Simulation summary

With MACE-MPA-0 (machine-learned potential), we obtain for CuAg2AsS4 [I-42m] an elastic constant C44 of 20.95 GPa, a Poisson's ratio (Hill average) of 0.368, a longitudinal speed of sound in a polycrystal of 3.961 km/s, a transverse speed of sound in a polycrystal of 1.808 km/s and an elastic Debye temperature of 217.8 K.
Calculations on CdCuAgSiSe4 [I-4] with PET-OMat-S (machine-learned potential) yield an elastic constant C44 of 25.95 GPa, a Poisson's ratio (Hill average) of 0.337, a longitudinal speed of sound in a polycrystal of 3.906 km/s, a transverse speed of sound in a polycrystal of 1.936 km/s and an elastic Debye temperature of 222.2 K.
With PET-OMat-S (machine-learned potential), we obtain for NiPt3Zr4Ge4 [R3m] an elastic constant C44 of 58.80 GPa, a Poisson's ratio (Hill average) of 0.310, a longitudinal speed of sound in a polycrystal of 4.898 km/s, a transverse speed of sound in a polycrystal of 2.572 km/s and an elastic Debye temperature of 319.7 K.
With PET-OMat-S (machine-learned potential), we obtain for SbGeSi6 [R3] an elastic constant C44 of 38.65 GPa, a Poisson's ratio (Hill average) of 0.283, a longitudinal speed of sound in a polycrystal of 5.375 km/s, a transverse speed of sound in a polycrystal of 2.958 km/s and an elastic Debye temperature of 358.9 K.
With DFT (PBEsol), we obtain for Al3Ga3As2Sb4 [P3m1] an elastic constant C44 of 24.78 GPa, a Poisson's ratio (Hill average) of 0.272, a Vickers hardness (empirical estimate) of 4.536 GPa, a longitudinal speed of sound in a polycrystal of 4.488 km/s, a transverse speed of sound in a polycrystal of 2.510 km/s and an elastic Debye temperature of 277.6 K.
Calculations on Ge3C [P-4m2] with GFN1-xTB (tight binding) yield an elastic constant C44 of 50.22 GPa, a Poisson's ratio (Hill average) of 0.290, a Vickers hardness (empirical estimate) of 7.052 GPa, a longitudinal speed of sound in a polycrystal of 5.499 km/s, a transverse speed of sound in a polycrystal of 2.991 km/s and an elastic Debye temperature of 377.1 K.
With DFT (PBEsol), we obtain for MgO [Cmc21] an elastic constant C44 of 61.84 GPa, a highest zone-centre vibration of the computed cell of 543.6 cm⁻¹, a Poisson's ratio (Hill average) of 0.339, a longitudinal speed of sound in a polycrystal of 7.739 km/s, a transverse speed of sound in a polycrystal of 3.824 km/s and an elastic Debye temperature of 560.9 K. Experimentally, MgO (Fm-3m) has a Poisson's ratio of 0.18 (298 K), a longitudinal speed of sound of 9.71 km/s (Voigt-Reuss-Hill average of measured elastic constants) and a transverse speed of sound of 6.04 km/s (isotropic average). Experimentally, MgO (periclase, Fm-3m) has a Debye temperature of 946 K (single crystal).
With DFT (r2SCAN), we obtain for TiPdNiGa [F-43m] an elastic constant C44 of 69.07 GPa and a Poisson's ratio (Hill average) of 0.416.
With PET-MAD-S 1.6+D3(BJ) (machine-learned potential), we obtain for chalcopyrite ZnSiN2 an elastic constant C44 of 178.3 GPa, a Poisson's ratio (Hill average) of 0.257, a longitudinal speed of sound in a polycrystal of 8.642 km/s, a transverse speed of sound in a polycrystal of 4.945 km/s and an elastic Debye temperature of 756.1 K.
Calculations on In2MnCr3 [P4mm] with MACE-MPA-0 (machine-learned potential) yield an elastic constant C44 of 77.43 GPa, a Poisson's ratio (Hill average) of 0.221, a longitudinal speed of sound in a polycrystal of 4.604 km/s, a transverse speed of sound in a polycrystal of 2.756 km/s and an elastic Debye temperature of 363.9 K.
With PET-OMAD-S (machine-learned potential), we obtain for 2H-CuYO2 [P63/mmc] an elastic constant C44 of 37.27 GPa and a Poisson's ratio (Hill average) of 0.307.
Calculations on Al4CuPd2 [P4/mmm] with PET-MAD-S 1.6 (machine-learned potential) yield an elastic constant C44 of 71.28 GPa, a Poisson's ratio (Hill average) of 0.316, a longitudinal speed of sound in a polycrystal of 5.685 km/s, a transverse speed of sound in a polycrystal of 2.947 km/s and an elastic Debye temperature of 397.0 K.
With hybrid DFT (HSE06), we obtain for AgLuMg2 [F-43m] an elastic constant C44 of 41.50 GPa, a Poisson's ratio (Hill average) of 0.296, a longitudinal speed of sound in a polycrystal of 3.687 km/s, a transverse speed of sound in a polycrystal of 1.985 km/s and an elastic Debye temperature of 236.0 K.
With DFT (PBEsol), we obtain for Ga2SbS4 [I4/m] an elastic constant C44 of 6.53 GPa, a Poisson's ratio (Hill average) of 0.244, a longitudinal speed of sound in a polycrystal of 3.259 km/s, a transverse speed of sound in a polycrystal of 1.896 km/s and an elastic Debye temperature of 222.1 K.
With DFT-LDA, we obtain for rock salt TlCl [Fm-3m] an elastic constant C44 of 2.69 GPa and a Poisson's ratio (Hill average) of 0.369. As measured, TlCl (Pm-3m) has a Poisson's ratio of 0.33.
Calculations on Co3V2 [I4/mmm] with PET-OMat-S (machine-learned potential) yield an elastic constant C44 of 95.88 GPa, a Poisson's ratio (Hill average) of 0.353, a longitudinal speed of sound in a polycrystal of 5.856 km/s, a transverse speed of sound in a polycrystal of 2.793 km/s and an elastic Debye temperature of 413.9 K.
Calculations on Cu2InYO4 [R-3m] (superlattice period 1 + 1) with DFT (PBEsol) yield an elastic constant C44 of 14.51 GPa, a Poisson's ratio (Hill average) of 0.380, a longitudinal speed of sound in a polycrystal of 5.567 km/s, a transverse speed of sound in a polycrystal of 2.450 km/s and an elastic Debye temperature of 338.9 K.
With PET-OMat-S (machine-learned potential), we obtain for Ga3Cu2Sc [P6/mmm] an elastic constant C44 of 49.22 GPa, a Poisson's ratio (Hill average) of 0.270, a longitudinal speed of sound in a polycrystal of 4.901 km/s, a transverse speed of sound in a polycrystal of 2.751 km/s and an elastic Debye temperature of 362.6 K.
With hybrid DFT (HSE06), we obtain for YZn2Sr [Fm-3m] an elastic constant C44 of 31.49 GPa, a Poisson's ratio (Hill average) of 0.234, a longitudinal speed of sound in a polycrystal of 3.917 km/s, a transverse speed of sound in a polycrystal of 2.307 km/s and an elastic Debye temperature of 256.2 K.
Calculations on InRbC2O6 [R-3] with SevenNet-0 (machine-learned potential) yield an elastic constant C44 of 12.23 GPa, a Poisson's ratio (Hill average) of 0.298, a longitudinal speed of sound in a polycrystal of 4.123 km/s, a transverse speed of sound in a polycrystal of 2.212 km/s and an elastic Debye temperature of 298.8 K.
Calculations on MoTa5N6 [P-62m] with PET-OMat-S (machine-learned potential) yield an elastic constant C44 of 181.3 GPa, a Poisson's ratio (Hill average) of 0.249, a longitudinal speed of sound in a polycrystal of 6.694 km/s, a transverse speed of sound in a polycrystal of 3.871 km/s and an elastic Debye temperature of 578.5 K.
Calculations on VHfWO6 [P312] with DFT (r2SCAN) (remark: not the ground state) yield an elastic constant C44 of 172.1 GPa, a largest spin moment on one atom of 2.017 μB, a Poisson's ratio (Hill average) of 0.275, a longitudinal speed of sound in a polycrystal of 6.813 km/s, a transverse speed of sound in a polycrystal of 3.798 km/s and an elastic Debye temperature of 565.1 K.
Calculations on IrRuZrSi2 [I-4m2] with SevenNet-0 (machine-learned potential) yield an elastic constant C44 of 9.34 GPa, a Poisson's ratio (Hill average) of 0.433, a longitudinal speed of sound in a polycrystal of 4.831 km/s, a transverse speed of sound in a polycrystal of 1.664 km/s and an elastic Debye temperature of 225.0 K.
Calculations on MgGa2Zn2 [I4/mmm] with MACE-MPA-0 (machine-learned potential) yield an elastic constant C44 of 12.23 GPa, a Poisson's ratio (Hill average) of 0.402, a longitudinal speed of sound in a polycrystal of 3.468 km/s, a transverse speed of sound in a polycrystal of 1.407 km/s and an elastic Debye temperature of 180.0 K.